In the lab, Au2S (Pn-3m) shows a bulk modulus of 16.4 GPa (cubic cuprite-type, powder, 300 K, diamond-anvil cell synchrotron XRD). Au₂S [Pn3̄m, cubic] was studied in PBEsol, where its B0 equals 82 GPa.
As measured, ZrC (Fm-3m) has a bulk modulus of 206 GPa (298 K). Within PBEsol, rocksalt ZrC is found to have a B0 of 237 GPa.
CsRbO6Br2 [R3m] was studied in PBEsol, where its B0 equals 18 GPa.
Within PBEsol, Na₄BrF₃ [Pm3̄m, cubic] is found to have a B0 of 33 GPa.
Within PBE, Al₂NP [R3m, rhombohedral] is found to have a B0 of 110 GPa.
Measurements on unstrained SiO2 (amorphous) find a bulk modulus of 36 GPa. beta-cristobalite SiO₂ [I4̄2d, tetragonal] (-4.5% biaxial strain in the (110) plane) was studied in PBEsol, where its B0 equals 29 GPa.
In the lab, Li2S (Fm-3m) at ambient pressure shows a bulk modulus of 52 GPa. Within PBEsol, antifluorite Li2S [Fm-3m] (at 20 GPa) is found to have a B0 of 111 GPa.
In experiments on unstrained BP (F-43m), the bulk modulus is 172 GPa. Within PBEsol, wurtzite BP (+0.8% biaxial strain in the (11-20) plane) is found to have a B0 of 161 GPa.
CuPt-ordered InGaP2 [R3m] was studied in PBEsol, where its B0 equals 74 GPa.
MoTiGe2Si2 [F222] was studied in r2SCAN, where its B0 equals 156 GPa.
VMoN2 [Imm2] was studied in PBEsol, where its B0 equals 372 GPa.
Within MACE-MPA-0 (machine-learned potential), RuCuNb2 [P4/mmm] is found to have a B0 of 147 GPa.
As measured, La2O3 (A-type hexagonal, P-3m1) at ambient pressure has a bulk modulus of 113 GPa. hexagonal La₂O₃ [P3̄m1, trigonal] (at 6 GPa) was studied in PET-OMAD-S (machine-learned potential) (remark: doubtful: it relaxed to a cell whose proportions differ from the given one's by over 8%), where its B0 equals 202 GPa.
Measurements on BPO4 (I-4) find a bulk modulus of 56 GPa (powder, high-pressure X-ray diffraction). Within PBEsol, cristobalite-type BPO₄ [I4̄, tetragonal] (at 4 GPa) is found to have a B0 of 72 GPa.
WGeSi [I4mm, tetragonal] was studied in PET-OMAD-S (machine-learned potential), where its B0 equals 200 GPa.
RuIrCuAl [P4mm, tetragonal] was studied in PBEsol, where its B0 equals 233 GPa.
In the lab, AlN (wurtzite, P63mc) at ambient pressure shows a bulk modulus of 207.9 GPa. AlN (at 8 GPa) was studied in PBEsol, where its B0 equals 232 GPa.
CaCl₂ [Fm3̄m, cubic] was studied in LDA, where its B0 equals 50 GPa.
Within PBEsol, BeH₂ [P3₁21, trigonal] is found to have a B0 of 31 GPa.
Within PET-OMAD-S (machine-learned potential), OsSe2 [Pa-3] is found to have a B0 of 160 GPa.
Within PET-OMAD-S (machine-learned potential), InAlP₂ [P3m1, trigonal] is found to have a B0 of 73 GPa.
LiIrAl₂ [Fm3̄m, cubic] was studied in PBEsol, where its B0 equals 146 GPa.
In experiments on HgTe (4-coordinated), the bulk modulus is 42.3 GPa. Within LDA, wurtzite HgTe is found to have a B0 of 47 GPa.
Mg₈Pb₃Si [Pm3̄m, cubic] was studied in PBEsol, where its B0 equals 43 GPa.